First-principles data

## Sr2OPo (P4/nmm)
BEEF-vdW results
lowest optical-branch frequency at the BZ center (negative for an imaginary mode): 38.52 cm⁻¹

## FeSrBaSbO6 (F-43m)
HSE06+BSE results
Eb (lowest direct exciton): 0.659 eV
BSE refractive index at 589 nm: 2.234

## Ga2Mn2Y2C (C2/m)
optB88-vdW results
remark: doubtful: the result may owe much to the strain of another method's geometry
largest single-site spin moment (m_max): 1.977 μB

## BiAlO3 (C2/m)
DFT (PBEsol) results
electron effective mass: 0.75 mₑ

## ordered PbSnS1.5Te0.5 (Pmm2), -3.6% uniaxial strain parallel to [100]
r2SCAN meta-GGA results
average volume per atom: 27.9 Å³/atom

## Ru9Mo (P-6m2)
BLYP results
electronic DOS in a window of about ±0.2 eV centered on the Fermi energy: 0.861 states/eV per atom

## ordered Rb0.25Li0.75AlH (Pm), in the unit cell of RbLi3Ga4H4
WC results
calculated electronic band gap: 0.00 eV

## CAl4Br6O (R3m)
HSEsol results
calculated min. direct gap: 2.979 eV
mh* (harmonic average over directions): 1.117 mₑ

## In2PdLaSi (I4mm)
r2SCAN meta-GGA results
formation enthalpy: -0.72 eV atom⁻¹

## Al2CaAs2 (R-3m)
r2SCAN meta-GGA results
formation enthalpy: -0.83 eV atom⁻¹

## AgSnBi (P-43m)
OFR2 results
remark: doubtful: it includes the strain energy of another functional's geometry
energy relative to the F-43m ordering: -4.571 meV/atom

## Ca2Pt2Li (Immm)
PET-OMat-S (machine-learned potential) results
remark: without LO-TO splitting
highest-frequency Γ mode without LO–TO splitting: 428 cm⁻¹

## ZrCaO3 (R-3c)
HSE06 hybrid DFT results
average volume per atom: 13.1 Å³/atom
expt.: ZrCaO3 (Pm-3m): volume = 12.99 Å³/atom (diffraction)

## ordered ZrSi1.5Ge0.5 (Amm2)
r2SCAN meta-GGA results
calculated density: 5.487 g cm⁻³
mean distance to the closest neighbouring atom: 2.608 angstrom
a-axis lattice constant: 3.691 angstrom
b-axis lattice constant: 3.712 angstrom
length of lattice vector c: 14.99 angstrom
Zr-site bond length averaged over the 10 nearest neighbours: 2.836 angstrom

## BiTeS (C2/m), -2% (001) biaxial strain
DFT (PBEsol) results
average volume per atom: 28.6 Å³/atom

## ordered Cd0.25Mg0.75O (Pmm2)
r2SCAN meta-GGA results
average volume per atom: 12.8 Å³/atom